| crystal | space group | case | functional | remark | result | lab value |
|---|---|---|---|---|---|---|
| wurtzite InP | P63mc | - | GFN1-xTB (tight binding) | - | atomic volume 27 Å3/atom | InP (F-43m): volume 25.03 Å³/atom (diffraction) |
| ordered Mg0.5Zn0.5O | R-3m | (11-20) face, 9.0 Å slab | PBEsol | - | specific surface energy 1.9 J m-2 | - |
| Mn1 Si1 Y1 | P4/nmm | (100) face, 9.7 Å slab | r2SCAN | - | net magnetic moment μ 0.9 Bohr magnetons per atom | - |
| Mo1 Ta1 Te4 | - | two-dimensional crystal | r2SCAN | - | heat of formation -0.3 eV/atom | - |
| Ge1 Sc2 Te4 | I-4m2 | (100) face, 8.7 Å slab | HSE06 | - | calculated lowest direct bandgap 1.146 eV | - |
| F12 Mn1 Sb2 | - | Sb-site Sn (Sn_Sb) in a sheet, with 25% tin | PBEsol+U | - | calculated widest gap in the density of states around E_F 1.922 eV; calculated highest occupied to lowest unoccupied eigenvalue gap 0.589 eV | - |
| ordered Si1.5Ge0.5C | C2221 | (110) face, 13.6 Å slab | PBEsol | - | VBM depth below vacuum 4.8 eV | - |
| ordered Ga0.4Al0.6 | C2/m | (010) face, 10.3 Å slab | PBEsol | doubtful: it includes the strain energy of another functional's geometry | specific surface energy 0.9 J m-2 | - |
| ordered Ta0.5Nb0.5P | Pc | - | PBEsol | - | atomic volume 16 Å3/atom | - |
| In1 S1 Sb1 Te2 | R3m | Te-site Br (Br_Te) (next to 3 Sb), site fraction 1/14 | LDA | doubtful: it includes the strain energy of another functional's geometry | energy of substitution -0.6 eV | - |
| spinel CdCr2S4 | Fd-3m | neutral Cr-on-Cd antisite (Cr_Cd), cell size N_atoms = 28 | AM05 | - | total magnetic moment per cell 28 μB; maximum atom-resolved spin moment 3.739 μB | - |
| thortveitite-type In2Si2O7 | - | (110) face, 5.2 Å slab | PBEsol | - | VBM depth below vacuum 7.3 eV | - |
| Li3 P1 Se4 | I-42m | - | PBE+D3(BJ) | - | heat of formation -0.7 eV/atom | - |
| AlN | P-6m2 | - | r2SCAN+rVV10 | - | bulk modulus B_0 110 GPa | AlN (P63mc): bulk modulus 205 GPa |
| Ag1 Cu1 Ni1 Sn1 | Pmn21 | - | SevenNet-l3i5 (machine-learned potential) | - | heat of formation 0.0 eV/atom | - |
| Co1 Cu2 | Fm-3m | (311) face, 6.6 Å slab | PBEsol | - | net magnetic moment μ 0.6 Bohr magnetons per atom | - |
| ordered W0.5Mo0.5C | P-3m1 | - | PBE | - | a-axis length 2.920 Å; c lattice constant 5.732 Å; density 11.92 g cm⁻³; average nearest-neighbour interatomic distance 2.211 Å; closest atom–atom distance 2.210 Å | - |
| Nb1 S4 Ti1 | Cmmm | - | PBEsol | - | atomic volume 19 Å3/atom | - |
| Bi1 Ge1 Sb1 Te4 | Pm | two-dimensional crystal, 1-layer-thick film | HSE06@PBE | doubtful | CBM depth below vacuum 4.7 eV | - |
| HfZrO4 | Pc | neutral O vacancy (site 1 of 4), 24-atom cell, from the pure elements | PBEsol | doubtful: it includes the strain energy of another functional's geometry | defect formation energy 6.4 eV | - |
| Ti1 W2 | Fmmm | (001) face, 6.7 Å slab | LDA | - | DOS within ~0.2 eV of E_F 1.024 states/eV per atom | - |
| Sb2 Se1 Te2 | R3m | - | PBE+D3(BJ) | - | a-axis length 4.187 Å; c lattice constant 29.02 Å; density 6.532 g cm⁻³; average nearest-neighbour interatomic distance 2.948 Å; mean layer spacing 9.674 Å | - |
| B2 O3 | R-3c | two-dimensional crystal, 1-layer-thick film | rev-vdW-DF2 | - | VBM depth below vacuum 7.3 eV | - |
| B1 LaSb | - | neutral La vacancy (V_La), 32-atom supercell, La-rich conditions | LDA | - | defect formation energy 5.7 eV | - |